rhombohedral tetraaluminium tricarbide | WC | hole mass (harmonic mean over directions) 0.711 m_e
Al2PSb in R3m, No. 160 | PBE | lattice constant a 4.140 Å | lattice constant c 20.40 Å | density 3.400 g/cm³ | mean distance to the nearest neighbour 2.468 Å | shortest distance from Sb to its first shell of neighbours 2.608 Å | longest distance from Sb to its first shell of neighbours 2.679 Å
PbSrZr2O6 in Cmmm | PBEsol | volume 13.8 Å³ per atom
Y2CoGa8 in P4/mmm, +1% uniaxial strain along [001] | r2SCAN | density of states within about 0.4 eV of the Fermi level 0.324 states/eV per atom | energy relative to the unstrained cell 0.758 meV/atom | uniaxial stress, positive in tension 1.479 GPa
NbO3Sr in Pm-3m, No. 221, with the lattice vectors of SrFeO3 | PBE | longitudinal speed of sound in a polycrystal 8.785 km/s | transverse speed of sound in a polycrystal 4.365 km/s | elastic Debye temperature 647.6 K
WMoSe4 in P-6m2, +2.4% shear strain between [1-100] and [11-20] | PBE+D3(BJ) | mean distance to the nearest neighbour 2.523 Å | shortest distance from Se to its first shell of neighbours 2.519 Å | longest distance from Se to its first shell of neighbours 2.545 Å
GeO8Pb2Si in Cmm2, No. 35 | PBEsol (remark: doubtful) | shear modulus (Hill average) 76.30 GPa | Young's modulus (Hill average) 200.2 GPa | Poisson's ratio (Hill average) 0.312 | longitudinal speed of sound in a polycrystal 5.915 km/s | transverse speed of sound in a polycrystal 3.092 km/s | elastic Debye temperature 460.9 K
BiGa2InO6 in P-3m1, No. 164 | RPBE | theoretical band gap 0.98 eV
AgCu2Sn in F-43m, No. 216 | PET-OMAD-S (machine-learned potential) | volume 15.5 Å³ per atom
CGe2Si5 in R3m, No. 160 | SevenNet-0 (machine-learned potential) | volume 18.0 Å³ per atom
Ba2O9SrTi3 in P4mm, No. 99, (001) biaxial strain, ε = -0.8% | LDA | energy relative to the unstrained cell 1.888 meV/atom | mean in-plane stress, positive in tension -2.957 GPa
CoNi3Si8 in Cmmm, +1% biaxial strain in the (001) plane, other dimensions held | PBEsol | mean distance to the nearest neighbour 2.318 Å | shortest distance from Ni to its first shell of neighbours 2.331 Å | longest distance from Ni to its first shell of neighbours 2.358 Å
boron nitride (BN) in P63/mmc, No. 194 | GFN1-xTB (tight binding) | bulk modulus 126 GPa; vs observed: bulk modulus 36.7 GPa (h-BN)
AlN3Sc2 in I-4m2, No. 119 | r2SCAN | electron effective mass 0.69 electron masses
CGaSc3 in Pm-3m, No. 221 | PBEsol | volume 17.4 Å³ per atom
FeMnNi6 in P4/mmm, No. 123, (100) biaxial strain, ε = +0.5% | LDA | density of states within about 0.2 eV of the Fermi level 0.714 states/eV per atom | spin polarisation near the Fermi level -39.63 % | largest spin moment on one atom 3.434 μB
As2Cd2Sr in P-3m1, No. 164, uniaxial [1-100] strain of +2% | PET-MAD-S 1.6 (machine-learned potential) (remark: without LO-TO splitting) | highest zone-center phonon 159 cm⁻¹
β′-AgZn, uniaxial [111] strain of +0.5% | PBE | volume 16.2 Å³ per atom; vs observed: unstrained AgZn (Pm-3m): volume 15.72 Å³/atom (diffraction)
BaLaO6PPb in F-43m, No. 216, (001) biaxial strain, ε = +3% | CHGNet 0.3.0 (machine-learned potential) | energy relative to the unstrained cell 16.71 meV/atom | mean in-plane stress, positive in tension 6.065 GPa
B2CdSbSc6 in P4/mmm, No. 123, uniaxial [001] strain of +1.2% | PET-OMAD-S (machine-learned potential) | energy relative to the unstrained cell 1.369 meV/atom | uniaxial stress, positive in tension 1.900 GPa
diantimony trisulfide (Sb2S3) in R-3m, No. 166, (0001) biaxial strain, ε = +1.5% | PBE+D3(BJ) | volume 23.9 Å³ per atom; vs observed: unstrained Sb2S3 (Pnma): volume 24.25 Å³/atom (173 K, diffraction)
B2 YZn in Pm-3m, No. 221 | PBE | bulk modulus 61 GPa; vs observed: bulk modulus 64.2 GPa (single crystal, from single-crystal elastic constants)
AgCu2Pd in P4/mmm, No. 123, (001) biaxial strain, ε = +1.5% | LDA | theoretical band gap 0.00 eV
IrSiV in F-43m, No. 216 | PET-OMat-S (machine-learned potential) | lowest optical phonon at the zone centre (negative if imaginary) 246.7 cm⁻¹
AsCu6SbSe8 in Amm2, No. 38, (001) biaxial strain, ε = +1.5% | PBEsol | volume 21.8 Å³ per atom
wurtzite gallium monoarsenide | RPBE | formation energy -0.37 eV per atom; vs observed: GaAs (F-43m): formation enthalpy -17 kcal/mol (298 K)
Cd3HgSe2Te2 in Pmm2 | Stillinger-Weber (force field) (remark: without LO-TO splitting) | highest zone-center phonon 245 cm⁻¹
La4O4S3Te in Cm, No. 8, (100) biaxial strain, ε = -0.5% | PBE | energy relative to the unstrained cell 0.479 meV/atom | mean in-plane stress, positive in tension -0.636 GPa
Ti4PdPt3Ge4 in P-43m | WC | hole mass (harmonic mean over directions) 0.715 m_e
S8VW3 in Pmm2, No. 25, uniaxial [100] strain of +0.8% | GFN1-xTB (tight binding) | volume 16.6 Å³ per atom
GdCu3In3 in Pmmn | PBE+U | lattice constant a 4.356 Å | lattice constant b 7.323 Å | lattice constant c 8.719 Å
C2SiTi in P63mc, No. 186 | PBEsol (remark: without LO-TO splitting) | highest zone-center phonon 791 cm⁻¹